Computed values

When Mg2SiO4 (forsterite, olivine, Pnma) is measured, the band gap is 8.8 eV (approximate). dimagnesium silicate (Mg2SiO4) (space group Fddd) was studied in HSE06, where its calculated smallest valence-to-conduction band gap at the same k-point equals 6.172 eV. Experimentally, CrSi2 (P6222) at ambient pressure has a smallest direct gap of 0.67 eV (optical absorption). Within LC-ωPBE, C40 chromium disilicide (external pressure of 15 GPa) is found to have a calculated smallest valence-to-conduction band gap at the same k-point of 6.235 eV. Within HSE06+D3(BJ), NbOFBr2 (space group C2) is found to have a calculated smallest valence-to-conduction band gap at the same k-point of 3.420 eV, a hole effective mass (harmonic mean over directions) of 1.469 m₀, an arithmetic mean of the Voigt and Reuss shear moduli of 10.18 GPa, an E_VRH of 25.50 GPa and a Poisson's ratio νH in the Hill approximation of 0.252. Within HSE06, SrUO4 (space group R-3m) is found to have a calculated smallest valence-to-conduction band gap at the same k-point of 3.905 eV. Experiment gives unstrained YOF (R-3m) a band gap of 7.2 eV (powder). Within CAM-B3LYP, tetragonal yttrium oxide fluoride (+3% shear deformation between [110] and [001]) is found to have a calculated smallest valence-to-conduction band gap at the same k-point of 9.918 eV. Within rSCAN, RaAuSeF (space group P4/nmm) (-1.5% (110) biaxial strain) is found to have a calculated smallest valence-to-conduction band gap at the same k-point of 0.541 eV. MgHg4Se4Te (space group I-4m2) (+1.2% (001) biaxial strain) was studied in HISS+SOC, where its calculated smallest valence-to-conduction band gap at the same k-point equals 0.409 eV, its energy difference ΔE with respect to the unstrained lattice equals 1.284 meV/atom and its average in-plane normal stress (+ tensile, − compressive) equals 0.586 GPa. Within HSE06, Na2SrPbCl6 (space group R3) (+3.38% shear deformation between [11-20] and [1-100]) is found to have a calculated smallest valence-to-conduction band gap at the same k-point of 5.373 eV. Within MN12-SX, LaScCu2O4 (space group P-3m1) is found to have a calculated smallest valence-to-conduction band gap at the same k-point of 3.664 eV. Within LDA (VWN), ScSb2O4Cl (space group P4/mmm) is found to have a calculated smallest valence-to-conduction band gap at the same k-point of 1.523 eV. Within HSE06, Zn5Se4Te (space group R3m) is found to have a calculated smallest valence-to-conduction band gap at the same k-point of 1.406 eV. As measured, BN (hexagonal (layered), P63/mmc) has a smallest direct gap of 6.42 eV (film, 300 K, photocurrent excitation spectroscopy). Within r²SCAN+rVV10, boron nitride (BN) (space group P-6m2) (uniaxially strained by -3% along [1-100]) is found to have a calculated smallest valence-to-conduction band gap at the same k-point of 5.087 eV. Within SCAN0, GaAlPAs (space group R3m) (under uniaxial strain of -3% in the [0001] direction, other dimensions fixed) is found to have a calculated smallest valence-to-conduction band gap at the same k-point of 2.894 eV, an energy difference ΔE with respect to the unstrained lattice of 10.70 meV/atom and an axial stress under uniaxial loading (tensile positive) of -5.605 GPa. Sr3N2 (space group C2/m) was studied in HSEsol, where its calculated smallest valence-to-conduction band gap at the same k-point equals 1.785 eV. When unstrained LiNbO3 (R3c) is measured, the smallest direct gap is 4.12 eV (optical absorption). Within r2SCAN, ilmenite-type lithium metaniobate (space group R-3) (+4.5% shear deformation between [1-100] and [11-20]) is found to have a calculated smallest valence-to-conduction band gap at the same k-point of 4.271 eV. LiNbO3-type ZnGeO3 (space group R3c) (+3.6% shear strain between [1-100] and [11-20]) was studied in N12, where its calculated smallest valence-to-conduction band gap at the same k-point equals 2.042 eV. Within HSE06, Y2In2BN5 (space group R-3m) is found to have a calculated smallest valence-to-conduction band gap at the same k-point of 1.799 eV. Within HSE06+D3(BJ), AlZn3GaSe6 (space group R3m) is found to have a calculated smallest valence-to-conduction band gap at the same k-point of 0.465 eV and a hole effective mass (harmonic mean over directions) of 0.288 m₀. Measurements on Al2Se3 (wurtzite, P63mc) find a band gap of 3.1 eV (298 K). Within mTASK, Al2Se3 (space group Imm2) is found to have a calculated smallest valence-to-conduction band gap at the same k-point of 3.252 eV. Within HSE06, PbGe2Te3 (space group Cm) (-1% (001) biaxial strain) is found to have a calculated smallest valence-to-conduction band gap at the same k-point of 1.236 eV. Within PBEsol, Ca3SnSe4 (space group P4/mmm) (external pressure of 1 GPa) is found to have a calculated smallest valence-to-conduction band gap at the same k-point of 0.218 eV. MgH4O2BrCl (space group Cm) was studied in SOGGA11-X, where its calculated smallest valence-to-conduction band gap at the same k-point equals 7.345 eV. In the lab, unstrained SnS2 (CdI2 type (C6), P-3m1) shows a smallest direct gap of 2.88 eV (direct transition, optical absorption). Within DD-PBE0, 1T-stannic sulfide (uniaxially strained by -3% along [1-100]) is found to have a calculated smallest valence-to-conduction band gap at the same k-point of 2.701 eV. Within HSE06, Ca2Zn3S5 (space group R3m) is found to have a calculated smallest valence-to-conduction band gap at the same k-point of 3.110 eV. Within vdW-DF-cx, Ba2TcH7 (space group Cm) is found to have a calculated smallest valence-to-conduction band gap at the same k-point of 1.699 eV. Within MS-PBEl, BaSrSi4 (space group F-43m) (on the lattice of BaSrAl4) is found to have a calculated smallest valence-to-conduction band gap at the same k-point of 0.812 eV. Within HSE06, TiGeO4 (space group Cmmm) (external pressure of 10 GPa) is found to have a calculated smallest valence-to-conduction band gap at the same k-point of 2.970 eV. CsSnGaF6 (space group P1) was studied in HSE06 (remark: doubtful: this method may have relaxed the cell to another structure than the given one), where its calculated smallest valence-to-conduction band gap at the same k-point equals 6.050 eV. aluminium monoxycarbide (Al2CO) (space group I-42d) was studied in r²SCAN+rVV10, where its calculated smallest valence-to-conduction band gap at the same k-point equals 2.712 eV. Within AM05, Al3NAs2 (space group I-4m2) (uniaxially strained by -0.75% along [110]) is found to have a calculated smallest valence-to-conduction band gap at the same k-point of 0.179 eV. Within mBJ, AlBN2 (space group P-4m2) (external pressure of 10 GPa) is found to have a calculated smallest valence-to-conduction band gap at the same k-point of 4.558 eV. K2SrOsO6 (space group Fm-3m) was studied in vdW-DF3-opt2, where its calculated smallest valence-to-conduction band gap at the same k-point equals 1.008 eV.